DFT results

ZnPtF₆ (R3̄m); GGA-PBEsol (remark: doubtful); volume: 17.6 Å³/atom [expt.: ZnPtF6 (R-3): volume 12.37 Å³/atom (diffraction)]
VAu₄ (I4/m), +2.4% biaxial strain in the (110) plane; DFT-LDA; volume: 16.3 Å³/atom
NiPtAl₃ (P3m1); SevenNet-l3i5 (machine-learned potential); volume: 15.0 Å³/atom
calcite-type MnCO₃; PET-OMat-S (machine-learned potential); volume: 10.8 Å³/atom [expt.: volume 10.29 Å³/atom (295 K, diffraction)]